DFT results

PW91 gives GeS (space group R3m) a volume of 21 Å³ per atom. In the lab, GeS (Pnma) shows a volume of 20.54 Å³/atom (diffraction).

DFT (PBEsol) gives AuGa$_{2}$ (space group Fm-3m, cubic) (+2.4% uniaxial strain parallel to [001]) a volume of 19 Å³ per atom. Experimentally, unstrained AuGa2 (Fm-3m) has a volume of 18.57 Å³/atom (diffraction).

DFT (PBEsol) predicts that RbBiS$_{2}$ (space group R-3m, rhombohedral) has a volume of 28 Å³ per atom.

r2SCAN meta-GGA predicts that Cu$_{3}$Pt (space group Fm-3m, cubic) has a volume of 13 Å³ per atom.

PBE+D3(BJ) gives gallium monophosphide (GaP) (under biaxial strain of +1.2% in the (001) plane) a volume of 21 Å³ per atom. Experimentally, unstrained GaP (F-43m) has a volume of 20.24 Å³/atom (diffraction).

SevenNet-0 (machine-learned potential) gives fluorite-type PtGa$_{2}$ (space group Fm-3m, cubic) a volume of 18 Å³ per atom. When it is measured, the volume is 17.21 Å³/atom (diffraction).

DFT (PBEsol) predicts that Ga$_{2}$AlSb$_{3}$ (space group I-4m2, tetragonal) has a volume of 29 Å³ per atom.

DFT (PBE) predicts that nickeline (nickel monoarsenide) (space group P6$_{3}$/mmc, hexagonal) (under biaxial strain of +1% in the (11-20) plane) has a volume of 15 Å³ per atom. In experiments on unstrained NiAs (P63/mmc), the volume is 14.07 Å³/atom (diffraction).

PBE+D3 predicts that cadmium dichloride (CdCl$_{2}$) (space group R-3m, rhombohedral) (under 6 GPa pressure) has a volume of 22 Å³ per atom. As measured, CdCl2 (R-3m) at ambient pressure has a volume of 24.94 Å³/atom (diffraction).

EAM (force field) predicts that ZrW$_{2}$ (space group Fd-3m, cubic) (under biaxial strain of +0.5% in the (110) plane) has a volume of 19 Å³ per atom. When unstrained ZrW2 (Fd-3m) is measured, the volume is 18.51 Å³/atom (diffraction).

LAK gives gallium monoarsenide (GaAs) (under biaxial strain of +4.5% in the (001) plane) a volume of 25 Å³ per atom. Experimentally, unstrained GaAs (F-43m) has a volume of 22.59 Å³/atom (diffraction).

r2SCAN meta-GGA predicts that LaLiSi3 (space group I4mm) has a volume of 19 Å³ per atom.

PET-OMat-S (machine-learned potential) gives Mo3Ag (space group Pm-3n) a volume of 16 Å³ per atom.

PET-OMat-S+D3(BJ) (machine-learned potential) predicts that anatase hafnium(IV) oxide has a volume of 14 Å³ per atom. In experiments on HfO2 (P21/c), the volume is 11.53 Å³/atom (diffraction).

PET-OMat-S+D3(BJ) (machine-learned potential) predicts that sphalerite-type cadmium(II) selenide has a volume of 29 Å³ per atom. As measured, CdSe (P63mc) has a volume of 28.05 Å³/atom (diffraction).

BLYP gives c-boron monoarsenide a volume of 15 Å³ per atom. In the lab, it shows a volume of 13.63 Å³/atom (diffraction).

DFT-LDA gives Pb$_{2}$Si (space group Fm-3m, cubic) a volume of 28 Å³ per atom.

DFT-LDA gives Cd$_{2}$BeSe$_{3}$ (space group I-4m2, tetragonal) a volume of 23 Å³ per atom.

DFT (PBEsol) gives AlB2-type titanium diboride (under biaxial strain of -1% in the (0001) plane) a volume of 8 Å³ per atom. In experiments on unstrained TiB2 (P6/mmm), the volume is 8.59 Å³/atom (diffraction).

Stillinger-Weber (force field) gives CdHgS2 (space group P3m1) (at 2 GPa) a volume of 24 Å³ per atom.

CHGNet 0.3.0 (machine-learned potential) predicts that ZrC$_{2}$ (space group P6/mmm, hexagonal) has a volume of 10 Å³ per atom.

PET-OMat-S (machine-learned potential) predicts that Ca2PbN2 (space group I4/mmm) has a volume of 18 Å³ per atom.

PET-OMat-S (machine-learned potential) gives VZrTi$_{2}$N$_{4}$ (space group P4/mmm, tetragonal) a volume of 10 Å³ per atom.

DFT (PBE) predicts that platinum (Pt) has a volume of 16 Å³ per atom. Experiment gives it a volume of 15.09 Å³/atom (diffraction).

PET-OMAD-S (machine-learned potential) predicts that RuSiO4 (space group I41md) has a volume of 9 Å³ per atom.

DFT (PBE) gives NaNGeO (space group R3m, rhombohedral) a volume of 19 Å³ per atom.

PET-OMAD-S (machine-learned potential) gives SrBi$_{3}$ (space group Pm-3m, cubic) a volume of 31 Å³ per atom.

DFT (PBEsol) gives In$_{2}$AlAs$_{3}$ (space group I-4m2, tetragonal) a volume of 26 Å³ per atom.

DFT-LDA gives half-Heusler TiRhSb (space group F-43m) a volume of 18 Å³ per atom.

RPBE gives indium mononitride (InN) a volume of 17 Å³ per atom. Experiment gives it a volume of 15.39 Å³/atom (diffraction).

PBE+D3(BJ)+SOC gives cubic barium metastannate (space group Pm-3m, cubic) (under 10 GPa pressure) a volume of 14 Å³ per atom. Experimentally, BaSnO3 (Pm-3m) at ambient pressure has a volume of 13.87 Å³/atom (diffraction).

PET-OMAD-S (machine-learned potential) gives BeTe (space group F-43m) a volume of 22 Å³ per atom.